1. Ti$_{3}$GeC$_{2}$ MAX phase: PBE0 (remark: without LO-TO splitting) top optical phonon 706 cm-1; vs expt.: highest zone-centre phonon 664 cm⁻¹ (highest Raman-active mode, A1g, Raman spectroscopy)
2. rock-salt lead monoselenide in Fm$\bar{3}$m, #225: r2SCAN-L (remark: without LO-TO splitting) top optical phonon 28 cm-1; vs expt.: zone-centre TO phonon 5.4 meV (far-infrared reflection)
3. zinc monoselenide (ZnSe): rVV10 (remark: without LO-TO splitting) top optical phonon 193 cm-1; vs expt.: highest zone-centre phonon 205 cm⁻¹ (zinc blende, powder, 300 K, Raman scattering)
4. epsilon-FeSi in P213: optB88-vdW (remark: without LO-TO splitting) top optical phonon 458 cm-1; vs expt.: highest zone-centre phonon 436 cm⁻¹ (cubic B20, Raman scattering)
5. 1T-PtS2 in P-3m1: r²SCAN (remark: without LO-TO splitting) top optical phonon 340 cm-1; vs expt.: PtS2 (P-3m1): highest zone-centre phonon 343 cm⁻¹ (film, Raman)
6. monoclinic potassium hexafluoroyttrate: PBE+D3 (remark: without LO-TO splitting) top optical phonon 452 cm-1
7. sylvanite (AuAgTe$_{4}$): PBEsol, harmonic, on the crystal relaxed again in that (remark: without LO-TO splitting) top optical phonon 168 cm-1; vs expt.: highest zone-centre phonon 158 cm⁻¹ (300 K, polarized Raman)
8. cubic BaZrO3 in Pm-3m: PET-MAD, harmonic, on a structure that the potential relaxed and DFT didn't (remark: without LO-TO splitting) top optical phonon 485 cm-1; vs expt.: highest zone-centre phonon 516 cm⁻¹ (cubic perovskite, single crystal, infrared reflectivity with Kramers-Kronig analysis)
9. elemental silicon (Si): revPBE+D3 (remark: D3 may have made this false; without LO-TO splitting) top optical phonon 527 cm-1; vs expt.: highest zone-centre phonon 520 cm⁻¹ (diamond cubic, single crystal, micro-Raman)
10. rock-salt cadmium monoxide: BEEF-vdW (remark: without LO-TO splitting) top optical phonon 228 cm-1; vs expt.: highest zone-centre phonon 262 cm⁻¹ (rocksalt, infrared measurements)
11. cubic aluminum monophosphide: MS2 (remark: without LO-TO splitting) top optical phonon 452 cm-1; vs expt.: zone-centre TO phonon 54.6 meV (300 K)
12. zinc telluride (ZnTe): RPBE (remark: without LO-TO splitting) top optical phonon 158 cm-1; vs expt.: highest zone-centre phonon 177 cm⁻¹ (zinc blende, single crystal, 300 K, off-resonance Raman)
13. cubic lithium hydride (LiH) in Fm$\bar{3}$m, #225: PET-MAD, harmonic, on a structure that the potential relaxed and DFT didn't (remark: without LO-TO splitting) top optical phonon 605 cm-1; vs expt.: highest zone-centre phonon 592.4 cm⁻¹
14. tetragonal dodecacalcium hepta-aluminate (Ca$_{12}$Al$_{14}$O$_{33}$) in I$\bar{4}$, #82: AM05 (remark: without LO-TO splitting) top optical phonon 911 cm-1
15. orthorhombic molybdic anhydride: HSE06+D3 (remark: D3 may have made this false; without LO-TO splitting) top optical phonon 1107 cm-1; vs expt.: highest zone-centre phonon 1004 cm⁻¹ (298 K, b_u Mo-O stretch, infrared)
16. hexagonal barium manganese trioxide (BaMnO$_{3}$) in P6$_{3}$mc, #186: revPBE+D3 (remark: without LO-TO splitting) top optical phonon 648 cm-1; vs expt.: highest zone-centre phonon 660 cm⁻¹ (single crystal, 295 K, Raman)
17. orthorhombic V$_{4}$KO$_{10}$ in Cmcm, #63: DFT-LDA (remark: without LO-TO splitting) top optical phonon 1071 cm-1
18. gamma-copper monoiodide in F$\bar{4}$3m, #216: r2SCAN+rVV10 (remark: without LO-TO splitting) top optical phonon 138 cm-1; vs expt.: highest zone-centre phonon 133 cm⁻¹ (single crystal, 80 K, Raman)
19. alpha-potassium ytterbium double tungstate: PET-OMat, harmonic, on a structure that the potential relaxed and DFT didn't (remark: without LO-TO splitting) top optical phonon 889 cm-1
20. galena (lead monosulfide) in Fm$\bar{3}$m, #225: PBE0 (remark: without LO-TO splitting) top optical phonon 29 cm-1; vs expt.: highest zone-centre phonon 65 cm⁻¹ (at 300 K)
21. tetragonal BiOBr in P4/nmm: optB86b-vdW (remark: without LO-TO splitting) top optical phonon 451 cm-1
22. orthorhombic lithium metagermanate (Li$_{2}$GeO$_{3}$) in Cmc2$_{1}$, #36: vdW-DF3-opt2 (remark: without LO-TO splitting) top optical phonon 782 cm-1
23. tetragonal BiOCl in P4/nmm: r2SCAN0 (remark: without LO-TO splitting) top optical phonon 513 cm-1
24. skutterudite cobalt triarsenide: GGA-PBE (remark: without LO-TO splitting) top optical phonon 307 cm-1